DFT results

At the HSE06 hybrid DFT level, tetragonal SnGaCuSe₄ [I4̄, No. 82] (+2% biaxial strain in the (001) plane) shows an average volume per atom of 26 Å3/atom.

At the GGA-PBEsol level, monoclinic WVO₅ [C2/c, No. 15] shows an average volume per atom of 15 Å3/atom.

At the HSE06+D3 level, monoclinic C₆H₉BrN₂Se₂ [C2/c, No. 15] shows an average volume per atom of 12 Å3/atom.

According to Stillinger-Weber (force field), rhombohedral Zn₂Cd₅S₆Se [R3m, No. 160] (-2% uniaxial strain along [0001]) has an average volume per atom of 23 Å3/atom.

At the rev-vdW-DF2 level, monoclinic PdTeBr [C2/m, No. 12] shows an average volume per atom of 26 Å3/atom.

At the GGA-PBEsol level, rhombohedral ordered Al₀.₅Ga₀.₅ [R3̄m, No. 166] (-0.5% biaxial strain in the (0001) plane) (remark: doubtful: the k-mesh, or the interpolation on it, may be too coarse) shows an average volume per atom of 17 Å3/atom.

According to r2SCAN meta-GGA, rhombohedral ScNaO₂ [R3̄m, No. 166] has an average volume per atom of 14 Å3/atom. In experiments on ScNaO2 (R-3m), the volume is 11.77 Å³/atom (diffraction).

At the r2SCAN+rVV10 level, triclinic C₁₂H₄I₄Se₂S₄ [P1̄, No. 2] shows an average volume per atom of 18 Å3/atom.